First-principles data

Calculations on tetragonal Fe2CoNi intermetallic in No. 139 with GGA-PBE yield a net magnetic moment μ of 1.84 μ_B/atom. Calculations on triclinic C5H2N3Cl in No. 1 with r²SCAN+D4 yield a crystallographic density D_x of 1.64 g/cm^3. With r²SCAN+rVV10, we obtain for triclinic Mn(NH3)S in No. 2 a ΔH_f of -0.61 eV/atom. Calculations on orthorhombic potassium manganese titanium chloride (K2MnTiCl6) in No. 26 with r²SCAN+U+rVV10 yield a maximum atomic magnetic moment μ_max of 4.46 μB, a net magnetization of 0.00 T and an E(lowest non-FM order) − E(FM) of -63 meV per magnetic atom. When Mn2V2O7 (C2/m) is measured, the density is 3.8 g/cm³ (thortveitite type, X-ray). Calculations on beta-Mn2V2O7 with r²SCAN+U yield a crystallographic density D_x of 3.85 g/cm^3. Calculations on hexagonal gadolinium manganese iodide (Gd2Mn2I) in No. 187 with r²SCAN+rVV10 yield a maximum atomic magnetic moment μ_max of 7.20 μB, a net magnetization of 1.39 T and an absolute spin polarisation at the Fermi level of 5 %. With PBEsol, harmonic, we obtain for tetragonal TiSiAs in No. 129 a lowest zone-centre optic phonon wavenumber calculated with PBEsol (negative when imaginary) of 121 cm⁻¹, a highest Γ-point phonon frequency without LO-TO splitting (PBEsol) of 411 cm⁻¹, a lowest phonon frequency at cell-doubling q-points (PBEsol, negative if imaginary) of 77 cm⁻¹, a most negative imaginary-mode wavenumber calculated with the PBEsol functional (0 if none) of 0 cm⁻¹, an ω_max (PBEsol phonons) of 452 cm⁻¹ and an average phonon frequency (PBEsol) of 242 cm⁻¹. With GGA-PBE, we obtain for tetragonal TaSiAs in No. 129 a net magnetic moment μ of 0.00 μ_B/atom. Calculations on rhombohedral NiGeTeO6 in No. 146 with r²SCAN yield a net magnetic moment μ of 0.22 μ_B/atom. With r²SCAN+rVV10, we obtain for Ti3SeBr7 in P3m1 a maximum atomic magnetic moment μ_max of 0.81 μB, a net magnetization of 0.12 T and an E(lowest non-FM order) − E(FM) of 2 meV per magnetic atom. Calculations on triclinic manganese iron indium oxide (MnFeIn2O6) in No. 1 with r²SCAN+U yield a net magnetic moment μ of 0.10 μ_B/atom. Calculations on hexagonal Na2Pd3Tl intermetallic in No. 191 with r²SCAN yield a net magnetic moment μ of 0.00 μ_B/atom. With GGA-PBE, we obtain for orthorhombic Tb2CuAuZn2 intermetallic in No. 26 (remark: 4f moments left out) a net magnetic moment μ of 0.00 μ_B/atom. Experiment gives PbPtF6 (R-3m) a density of 7.98 g/cm³ (BaGeF6 type, powder). Calculations on rhombohedral lead platinum fluoride (PbPtF6) in No. 166 with r²SCAN+rVV10 yield a crystallographic density D_x of 8.03 g/cm^3, a decomposition energy (negative if stable) of 15 meV atom⁻¹ and a cohesive energy of 3.83 eV/atom. Calculations on Mo2BC in Cmcm (no spin) with r²SCAN yield a ΔH_f of -0.28 eV/atom. Calculations on trigonal Cd2SI2 in No. 156 with r²SCAN+D3 yield a V/N of 31.5 Å^3/atom. When Fe3Pt (Pm-3m) is measured, the volume is 14.49 Å³/atom (diffraction). Calculations on rhombohedral Fe3Pt intermetallic in No. 166 with r²SCAN yield a V/N of 13.1 Å^3/atom. As measured, ZnSnAs2 (I-42d) has a volume of 25.04 Å³/atom (diffraction). Calculations on chalcopyrite ZnSnAs2 in No. 122 with r²SCAN yield a V/N of 25.3 Å^3/atom. With r²SCAN+rVV10, we obtain for tetragonal BeMnGeTe4 in No. 82 a G of 18 GPa and an E-modulus of 45 GPa. With r²SCAN+U+rVV10, we obtain for orthorhombic chromium tantalum oxide (Cr2TaO6) in No. 33 a computed bandgap energy of 0.05 eV. With r²SCAN, we obtain for orthorhombic TiCoNi2 intermetallic in No. 63 a maximum atomic magnetic moment μ_max of 1.25 μB, a net magnetization of 0.25 T, an absolute spin polarisation at the Fermi level of 69 % and an E(lowest non-FM order) − E(FM) of 67 meV per magnetic atom. With r²SCAN+D4, we obtain for (SCl2)(POCl3) in P21/m a V/N of 28.2 Å^3/atom. With r²SCAN+rVV10, we obtain for orthorhombic Cs2AuBrF8 in No. 71 a bulk modulus B_0 of 27 GPa. With r²SCAN, we obtain for CaYAlO4 in I4mm a net magnetic moment μ of 0.00 μ_B/atom.